Calculated properties

crystal  space group  case  theory  theoretical E_g^dir [eV]  measured
GaBAsP  R3m  ε_[1-100] = +1.5%, uniaxial  DFT (LDA)  1.046  -
Y2GaBN4  Cm  -  HSE06@PBE  1.540  -
hexagonal MgCsCl3  P6_3/mmc  -  GW (G₀W₀@PBE)  7.736  band gap 8.5 eV
SnSi4C5  I-4m2  at 10 GPa  GFN1-xTB (tight binding)  2.107  -
hexagonal LiO  -  -0.75% biaxial strain parallel to (0001)  GW (G₀W₀@PBE)  5.308  unstrained LiO (P63/mmc): optical gap 3.0 eV (powder, 295 K, UV/Vis diffuse reflectance)
HfGeO4  P-4m2  -  GW (G₀W₀@LDA)  2.122  -
PbSnO3  Amm2  +2.25% biaxial strain in the (010) plane  WC  1.266  unstrained PbSnO3 (Fd-3m): band gap 2.8 eV (powder, UV-vis diffuse reflectance)
cubic ZrMgF6  -  under an applied pressure of 20 GPa  HSE06@PBE  10.14  -
α-quartz SiO2  P3_221  +1.5% biaxial strain parallel to (11-20)  HSE03  7.643  unstrained SiO2 (P42/mnm): optical gap 8.75 eV (single crystal, 290 K, optical absorption threshold)
In4AlN2As3  C2  -  HSE06+D3(BJ)  0.298  -
Pb2ZnO3  -  freestanding sheet  DFT-HSE06  3.268  -
Ge3HfSn2O9  P4mm  at the lattice parameters of Ge3HfTi2O9  rVV10  2.494  -